DFT results

1. ordered Ta0.5Nb0.5P (space group Imm2): PBEsol cell volume per atom 16 Å^3/atom
2. Al5BN3Sb3 (space group Cm), at 3 GPa: PET-OMat-S (machine-learned potential) cell volume per atom 16 Å^3/atom
3. wurtzite GaP (space group P63mc): PET-MAD-S 1.6 (machine-learned potential) cell volume per atom 20 Å^3/atom; vs experiment: GaP (F-43m): volume = 20.24 Å³/atom (diffraction)
4. Sn4Cu3Au (space group P2/m), +3% uniaxial strain along [100]: vdW-DF-cx cell volume per atom 20 Å^3/atom
5. GeTaCSn (space group P3m1): PET-MAD-S 1.6 (machine-learned potential) cell volume per atom 19 Å^3/atom
6. NiAgAsI (space group R3m): PBE cell volume per atom 22 Å^3/atom
7. corundum-type gallium sesquioxide, -2% uniaxial strain along [0001]: GFN1-xTB (tight binding) cell volume per atom 10 Å^3/atom; vs experiment: unstrained Ga2O3 (C2/m): volume = 10.44 Å³/atom (273 K, diffraction)
8. GeHfO4 (space group Cmmm), -0.8% uniaxial strain along [001]: PBE cell volume per atom 11 Å^3/atom; vs experiment: unstrained GeHfO4 (I41/a): volume = 10.34 Å³/atom (diffraction)
9. NbWO4 (space group Cmmm): revPBE cell volume per atom 12 Å^3/atom
10. Bi2CuAgLi4 (space group R3m): PET-MAD-S 1.6 (machine-learned potential) cell volume per atom 18 Å^3/atom
11. zinc-blende aluminum monophosphide, at 3 GPa: RPBE+D3 cell volume per atom 20 Å^3/atom
12. rhombohedral bismuth iron oxide, +1.5% biaxial strain in the (0001) plane: MACE-MPA-0 (machine-learned potential) cell volume per atom 13 Å^3/atom; vs experiment: unstrained BiFeO3 (R3c): volume = 12.40 Å³/atom (10 K, diffraction)
13. ReSSe (space group P-1), -2% biaxial strain in the (001) plane: PET-OMat-S+D3(BJ) (machine-learned potential) cell volume per atom 19 Å^3/atom
14. Fe8DyTmC2 (space group P6/mmm): PBE cell volume per atom 12 Å^3/atom
15. Cd3MgS3Se (space group R3m): r²SCAN cell volume per atom 26 Å^3/atom
16. ordered NbS1.5Se0.5 (space group P3m1): r2SCAN+D3(BJ) cell volume per atom 20 Å^3/atom